Calculated properties

With r2SCAN meta-GGA, we obtain for the (111) surface of Sm2(SeO3)3 (P-1) a surface energy of 0.4 J/m².
Calculations on an interstitial Cl atom (Cl_i) in cubic In3AlAs4 (P-43m) with r2SCAN+rVV10, against HSE06's band edges yield a defect's donor level, below the conduction-band bottom of 0.26 eV, a defect's acceptor level, above the valence-band top of 0.77 eV and a defect's deepest level, from the nearer band edge of 0.26 eV.
Calculations on hexagonal Y7Au3 (P6_3mc) with r2SCAN meta-GGA yield a volume of 28 Å³ per atom.
With r2SCANh, we obtain for triclinic Bi7In8GaO24 (P1) a formation energy of -1.5 eV per atom.
Calculations on Ti2MoIn (P4/mmm) with r2SCAN meta-GGA yield a density of 7.32 g/cm³, an energy above competing phases of -87 meV/atom, a cohesive energy of 4.64 eV/atom and a states at Fermi level of 0.66 per eV per atom.
Calculations on rhombohedral Y3Pd2 (10-11) (R-3) with r2SCAN meta-GGA (remark: on (10−11), next to Y) yield a barrier to splitting adsorbed CH4 in r2SCAN of 0.91 eV, a barrier to splitting gaseous CH4 in r2SCAN of 0.712 eV and an energy of CH4's fragments side by side in r2SCAN of -1.30 eV.
With r2SCAN+rVV10, we obtain for a neutral missing S atom (VS) in tetragonal InSbS4 (I-4) (under sulfur-rich conditions) a formation energy of 0.9 eV.
Calculations on tetragonal AgCdInSe3 (I-42d) with HSE06 hybrid DFT yield a calculated least direct gap of 1.05 eV.
Calculations on tetragonal TaMnPt6 (P4/mmm) with r2SCAN meta-GGA yield a volume of 15 Å³ per atom.
With r2SCAN meta-GGA, we obtain for triclinic Sc16OsW15N48 (P1) a bulk modulus of 192 GPa.
With r2SCAN meta-GGA, we obtain for tetragonal ScPd4Au3 (I4/mmm) a bulk modulus of 160 GPa.
Calculations on wolframite-type MnMoO4 with r2SCAN meta-GGA yield a bulk modulus of 130 GPa.
Calculations on Sr12LaCu12Sc11Se36 (C2/m) with HSE06 hybrid DFT yield a calculated band gap with spin-orbit coupling of 1.51 eV.
With r2SCAN meta-GGA, we obtain for trigonal LaAuZnP2 (P3m1) a volume of 21 Å³ per atom.
With r2SCAN+rVV10, we obtain for orthorhombic HfTe5 (Cmcm) an elongation of the equilibrium shape of 1.52, a flatness of the equilibrium shape of 2.6, a share of the equilibrium shape on its main form of face of 49 %, a mean surface energy of the equilibrium shape of 0.27 J/m², a formation energy of a 5 nm particle of -0.411 eV per atom and a sphericity of the equilibrium shape of 0.75.
With HSE06 hybrid DFT, we obtain for delta-Al(OH)3 a formation energy of -1.8 eV per atom. In experiments on Al(OH)3 (phase not stated), the formation enthalpy is -304.9 kcal/mol (291 K, precipitated).
With HSE06 hybrid DFT, we obtain for rhombohedral Sb2S3 (R-3m) a calculated band gap of 0.8 eV. Experimentally, Sb2S3 (Pnma) has a band gap of 1.68 eV.
Calculations on NaAlH4 (I41/a) with HSE06 hybrid DFT yield a volume of 11 Å³ per atom. As measured, it has a volume of 11.92 Å³/atom (diffraction).
With r2SCAN meta-GGA, we obtain for cubic antiperovskite Ca3PbO an elongation of the equilibrium shape of 1, a flatness of the equilibrium shape of 1, a share of the equilibrium shape on its main form of face of 58 %, a mean surface energy of the equilibrium shape of 0.936 J/m², a formation energy of a 5 nm particle of -1.600 eV per atom and a sphericity of the equilibrium shape of 0.97.
Calculations on NbRhSi (Pnma) with r2SCAN+rVV10 yield a net magnetic moment of 0.0 μB per atom.
Calculations on monoclinic AgO with r2SCAN meta-GGA yield a bulk modulus of 76 GPa.
With r2SCAN meta-GGA, we obtain for Li2O (Fm-3m) an electronic permittivity by r2SCAN of 2.74. Experiment gives Li2O (Fm-3m) an electronic permittivity of 2.68 (infrared reflectivity).
Calculations on trigonal Ti20Ta4C12N (P-3m1) with r2SCAN meta-GGA yield a formation energy of -0.8 eV per atom.
Calculations on orthorhombic Ta2Si (Pnma) with r2SCAN meta-GGA yield a bulk modulus of 221 GPa.
With r2SCAN+D4, we obtain for orthorhombic Ho3AlC3 (Pnma) a formation energy of -0.5 eV per atom.
Calculations on the (001) surface of Ca2CrTaO6 (P21/c) with r2SCAN+U yield an adsorption energy of CO on a metal or metalloid ion of -0.72 eV.
Calculations on cubic La6In2O (Fm-3m) with r2SCAN meta-GGA yield a net magnetic moment of 0.0 μB per atom.
Calculations on tetragonal CuHg2GaSe4 (I-42m) with r2SCAN meta-GGA yield a formation energy of -0.4 eV per atom.
With r2SCAN meta-GGA, we obtain for Ni5Cu4 (I4/mmm) a volume of 11 Å³ per atom.
Calculations on orthorhombic Y3Ni4P4 (100) (Immm) with r2SCAN meta-GGA yield an adsorption energy of whole NH3 in r2SCAN of -1.04 eV.
With r2SCAN meta-GGA, we obtain for the (101) facet of paolovite (Pd2Sn) a surface energy of 1.1 J/m².
With r2SCAN+rVV10, we obtain for monoclinic BaPt2P3 (P2_1/c) a net magnetic moment of 0.0 μB per atom.